LaIO4 (space group Pc) / r²SCAN+D4 (remark: without LO-TO splitting) / ω_max(Γ) 812 cm-1
orthorhombic KBF4 (space group Cmcm, orthorhombic) / r²SCAN+rVV10 (remark: without LO-TO splitting) / ω_max(Γ) 1091 cm-1
orthorhombic Na2UO4 (space group Pbam, orthorhombic) / r2SCAN (remark: without LO-TO splitting) / ω_max(Γ) 760 cm-1
TlIn5S6 (space group P21/m) / r²SCAN+rVV10 (remark: without LO-TO splitting) / ω_max(Γ) 330 cm-1
orthorhombic BeTiO3 (space group Amm2, orthorhombic) / r2SCAN (remark: without LO-TO splitting) / ω_max(Γ) 865 cm-1
tetragonal Cs2NaSbS4 (space group I-42m, tetragonal) / r²SCAN+rVV10 (remark: without LO-TO splitting) / ω_max(Γ) 367 cm-1
trigonal KAg3S2 (space group P-3m1, trigonal) / r2SCAN (remark: without LO-TO splitting) / ω_max(Γ) 353 cm-1
KCuAu2S2 (space group P2/c) / r2SCAN (remark: without LO-TO splitting) / ω_max(Γ) 389 cm-1
tetragonal ordered Cd0.5Zn0.5Se2C2N2 (space group I-4, tetragonal) / r2SCAN (remark: without LO-TO splitting) / ω_max(Γ) 2215 cm-1
rhombohedral Rb2HgO2 (space group R-3m, rhombohedral) / r2SCAN (remark: without LO-TO splitting) / ω_max(Γ) 602 cm-1
orthorhombic CsWO2F3 (space group Ima2, orthorhombic) / r2SCAN (remark: without LO-TO splitting) / ω_max(Γ) 1010 cm-1
orthorhombic Zr(BO3)F (space group Pmma, orthorhombic) / HSE06 (remark: without LO-TO splitting) / ω_max(Γ) 1434 cm-1
rhombohedral Ca3WO6 (space group R3, rhombohedral) / PBEsol (remark: without LO-TO splitting) / ω_max(Γ) 790 cm-1 [measured: Ca3WO6 (P21/c): highest zone-centre phonon = 811 cm⁻¹ (powder, Raman)]
rhombohedral LiSnBr3 (space group R3c, rhombohedral) / PBEsol (remark: without LO-TO splitting) / ω_max(Γ) 252 cm-1
SnB2O3F2 (space group P3) / r²SCAN+rVV10 (remark: without LO-TO splitting) / ω_max(Γ) 1182 cm-1
monoclinic AuGeSb2Se5 (space group P2/m, monoclinic) / r²SCAN+rVV10 (remark: without LO-TO splitting) / ω_max(Γ) 241 cm-1
NaSnS2 (space group I-42m) / r2SCAN (remark: without LO-TO splitting) / ω_max(Γ) 345 cm-1
TlSrPS4 (space group P21/m) / r²SCAN+rVV10 (remark: without LO-TO splitting) / ω_max(Γ) 573 cm-1
cubic Ba2InNbO6 (space group Fm-3m, cubic) / r2SCAN (remark: without LO-TO splitting) / ω_max(Γ) 797 cm-1
monoclinic Zr2VO5(PO4) (space group C2/m, monoclinic) / r2SCAN (remark: without LO-TO splitting) / ω_max(Γ) 1189 cm-1
LuTeI (space group Cmcm) / r²SCAN+rVV10 (remark: without LO-TO splitting) / ω_max(Γ) 153 cm-1
hexagonal BaHgO2 (space group P-6m2, hexagonal) / HSE06 (remark: without LO-TO splitting) / ω_max(Γ) 668 cm-1
orthorhombic K2HgTiO4 (space group Amm2, orthorhombic) / r2SCAN (remark: without LO-TO splitting) / ω_max(Γ) 736 cm-1
cubic Ca3Be3W2O12 (space group Ia-3d, cubic) / r2SCAN (remark: without LO-TO splitting) / ω_max(Γ) 893 cm-1